How well do first-principles methods describe YCuSi (P63/mmc)?

Lattice constant c. Calculations give 7.481 Å with PBEsol and 7.686 Å with r2SCAN. Experiment gives 7.448 Å (diffraction).

Lattice constant a. Calculations give 4.085 Å with PBEsol and 4.095 Å with r2SCAN. Experiment gives 4.147 Å (diffraction).

Volume. Calculations give 18.66 Å³/atom with MACE-MPA-0 (machine-learned potential), 18.65 Å³/atom with HSE06, 18.37 Å³/atom with r²SCAN+D3(BJ)-ATM, 18.02 Å³/atom with PBEsol, 18.71 Å³/atom with PBE, 17.52 Å³/atom with LDA, 18.38 Å³/atom with the RPA on the volume (on r²SCAN's orbitals), 18.54 Å³/atom with rev-vdW-DF2, 18.26 Å³/atom with OFR2, 18.53 Å³/atom with PET-OMat-S (machine-learned potential), 18.61 Å³/atom with r2SCAN and 18.43 Å³/atom with r²SCAN+rVV10. Experiment gives 18.49 Å³/atom (diffraction).